potassium phosphide (P6_3/mmc) was studied in DFT-LDA, where its V/N equals 32.2 Å³/atom.
Mg2Cd2ZnHgTe6 (C2) ((100) biaxial strain, ε = -1%) was studied in CHGNet 0.3.0 (machine-learned potential), where its V/N equals 34.4 Å³/atom.
Within MACE-MPA-0 (machine-learned potential), Pd3PtNi8 (C2/m) is found to have a V/N of 12.6 Å³/atom.
Within PET-OMAD-S (machine-learned potential), CuAu-ordered GaInP2 is found to have a V/N of 22.7 Å³/atom.
Within PBE+D3(BJ), W3MoSe6Te2 (Pmm2) ([001] axis strained uniaxially by -1%) is found to have a V/N of 20.9 Å³/atom.
Within DFT-LDA, AuAlTe2 (P-6m2) (at p = 2 GPa) is found to have a V/N of 27.5 Å³/atom.
Measurements on unstrained CuGaSe2 (I-42d) find a volume of 21.76 Å³/atom (293 K, diffraction). Within PBEsol+D3(BJ), chalcopyrite copper gallium diselenide ([001] axis strained uniaxially by +1%) is found to have a V/N of 21.5 Å³/atom.
Within SevenNet-l3i5 (machine-learned potential), CaMnPb2 (I-4m2) is found to have a V/N of 26.8 Å³/atom.
half-Heusler ScNiBi (F-43m) ((001) biaxial strain, ε = -1.6%) was studied in SevenNet-0 (machine-learned potential), where its V/N equals 20.0 Å³/atom.
CdHgZnS3 (P3m1) was studied in PET-MAD-S 1.6 (machine-learned potential), where its V/N equals 23.6 Å³/atom.
Within DFT (PBEsol), TiMoN2 (P-3m1) (at p = 15 GPa) is found to have a V/N of 9.2 Å³/atom.
Within rSCAN, strontium selenogallate (Cccm) is found to have a V/N of 27.2 Å³/atom.
As measured, BiVO4 (I41/amd) at ambient pressure has a volume of 14.63 Å³/atom (diffraction). Within DFT (PBEsol), tetragonal zircon bismuth vanadate (at p = 3 GPa) is found to have a V/N of 13.9 Å³/atom.
In2Ga3AlN6 (Cm) was studied in GFN1-xTB (tight binding), where its V/N equals 14.1 Å³/atom.
Dy2V3Ir (P6_3/mmc) was studied in DFT (PBE), where its V/N equals 18.2 Å³/atom.
Within DFT (PBEsol), CdPO3 (R3) ([0001] axis strained uniaxially by +2.4%) is found to have a V/N of 16.8 Å³/atom.